First-principles data

Formula  Symmetry  System  Functional  Remark  Result  experimental value
Nb3ZrN3  Pm-3m  -  PBEsol  -  E_form -1.3 eV per atom  -
CaC6  P6/mmm  -  r²SCAN, harmonic  -  softest optical mode frequency at the Γ point (r2SCAN, negative for an unstable mode) 139 cm-1; largest vibrational wavenumber at the Brillouin-zone centre (r2SCAN, LO shift omitted) 1443 cm-1; minimum r2SCAN phonon frequency at cell-doubling zone-boundary points (negative if imaginary) 62 cm-1; r²SCAN minimum phonon frequency (negative if imaginary, otherwise set to 0) 0 cm-1; maximum phonon frequency (r2SCAN) 1460 cm-1; r²SCAN mean phonon frequency 743 cm-1  CaC6 (R-3m): highest zone-centre phonon = 1525 cm⁻¹ (5 K, Raman)
rocksalt CaSe  Fm-3m  temperature: 300  Boltzmann equation in the hybrid HSE06  -  orientationally averaged κ_ph at T = 300 K from the BTE with HSE06 force constants 15.00 W/m-K; LTC in the most thermally resistive direction at 300 K from the phonon Boltzmann equation at the HSE06 level 15.00 W/m-K; lattice thermal conductivity anisotropy ratio κ_max/κ_min at 300 K (BTE, HSE06) 1.00; mean relative phonon linewidth at 300 K (BTE, HSE06) 0.92 %; off-diagonal fraction κ_OD/κ_L at 300 K from phonon Boltzmann transport at the HSE06 level 0.42 %  -
V2MgCuO7  P2/c  -  r²SCAN+U  -  bulk elastic modulus 84 GPa  -
NiCr2O7  P21  -  r²SCAN+U  -  total magnetic moment per atom 0.0 μB per atom  -
MgZrB2O6  R-3  temperature: 300  r2SCAN  -  maximum directional lattice thermal conductivity at 300 K from the Boltzmann transport equation with r2SCAN 9.94 W/m-K; directionally averaged lattice thermal conductivity κ_l at 300 K for a monoisotopic composition (Peierls–Boltzmann equation, r2SCAN) 9.52 W/m-K; Γ_4ph/Γ_total of heat-carrying phonons at 300 K (r2SCAN, BTE) 3.9 %; Λ at κ_cum/κ_L = 0.5 (r2SCAN phonon BTE, 300 K) 31.2 nm; lattice thermal conductivity κ_a at 300 K from r2SCAN BTE calculations 9.94 W/m-K; b-axis lattice thermal conductivity at 300 K from the Boltzmann transport equation with r2SCAN 9.94 W/m-K  -
Ta2Lu3NaRb4O12  P2  -  r²SCANh  -  theoretical E_g^dir 5.06 eV; ρ 6.51 g cm⁻³; decomposition energy (negative if stable) 46 meV per atom  -
Th10Ga5Pd17O18  I4/mmm  -  r²SCAN, with independent particles  -  optical constant k of the film at 193 nm 1.09; optical constant n of the film at a wavelength of 193 nm 2.25  -
Sc2Mg14N3  P-3m1  -  r2SCAN  -  E_form -0.6 eV per atom  -
PbBaSi  Pmn21  -  a fit to the RPA's screening (on r²SCAN's bands)  -  inverse screening length μ 1.11 Å⁻¹  -
ordered AgInTe1.5S0.5  C2  (20-1) surface  r²SCAN+rVV10  -  surface energy 0.4 J m⁻²  -
WGd2O6  P212121  -  Boltzmann equation in the hybrid HSE06  -  off-diagonal fraction κ_OD/κ_L at 300 K from phonon Boltzmann transport at the HSE06 level 13.15 %; mean relative phonon linewidth at 300 K (HSE06) 2.5 %  -
GeS2  P42/nmc  -  HSE06  -  valence band complexity factor N_v*K* from HSE06 14.8; HSE06 hole effective mass along the lightest direction 0.73 m_0; minimum same-k energy spacing between the topmost valence band and the next near the valence band maximum in HSE06 0.00 eV; assured HSE06 complexity factor for holes 14.8; assured HSE06 hole DOS effective mass 6.57 m_0  -
Re4CaB4  P42/n  -  r2SCAN  -  rigidity modulus 128 GPa; elastic modulus (E) 329 GPa  -
BaAs2O6  P-31m  -  r2SCAN  -  atomic volume 14 Å³ per atom  -
VLa2O5  Pnma  -  r²SCAN+U  -  rigidity modulus 52 GPa; elastic modulus (E) 135 GPa  -
Cu2Te  C2/m  -  r2SCAN  -  total magnetic moment per atom 0.0 μB per atom  -
SrPb3Se4  Pm-3m  temperature: 900, bands: hse06, carriers: electrons, doping: 19  strained cells' stresses (r²SCAN+rVV10)  -  longitudinal modulus C_L as entered in AMSET 91 GPa  -
AlCuSi2As4  P-42c  (001) surface  r2SCAN  may be polar  surface energy 0.9 J m⁻²  -
CuTlO  P4/nmm  -  r²SCAN+U  -  ρ 7.89 g cm⁻³  -
Ag3Cu3V2Te8  R3m  temperature: 600, carriers: electrons, doping: 19  AMSET, without screening, in r²SCAN with spin-orbit coupling  -  Seebeck coefficient calculated with AMSET at 600 K and an electron concentration of 10¹⁹ cm⁻³ -625 μV K⁻¹  -
alpha-RuP4  P21/c  -  r2SCAN  -  total magnetic moment per atom 0.0 μB per atom  -
Ca3GeTe4  R3m  -  r²SCAN+rVV10  -  bulk elastic modulus 37 GPa  -
Li2VO2  P-3m1  -  r²SCAN+U  -  atomic volume 9 Å³ per atom  -
SbBr3  R-3c  -  r2SCAN  -  ρ 4.53 g cm⁻³; cohesive energy (E_coh) 2.25 eV per atom  SbBr3 (phase not stated): density = 4.35 g/cm³ (298 K), cohesive energy = 2.25 eV per atom (heats of formation)
Ru2SrH6  Pnma  -  HSE06  -  E_form -0.4 eV per atom  -
TiF2  P63/mmc  -  optB86b-vdW  -  atomic volume 12 Å³ per atom  TiF2 (Fm-3m): volume = 11.42 Å³/atom (diffraction)
Au2BaSiS4  I222  -  TASK  -  theoretical TASK band gap indirectness (E_dir − E_g) 0.39 eV  -
ordered Ba1.5Sr0.5ScTaO6  P21/m  -  an optimally tuned hybrid with spin-orbit coupling  -  theoretical bandgap energy 5.2 eV  -
ordered Ga1.2Al0.8O3  C2/m  -  r2SCAN  -  bulk elastic modulus 190 GPa  -
HgNaAsS4  I-4  -  r²SCAN+rVV10  -  theoretical E_g^dir 1.92 eV  -
MnPdPt2O6  Cccm  -  r²SCAN+U  -  highest magnetic moment on any atom 3.31 Bohr magnetons; net magnetization 0.35 T; absolute spin polarisation at the Fermi level 81 %; magnetic energy difference ΔE = E_other − E_FM (lowest-energy other order) 22 meV per magnetic atom  -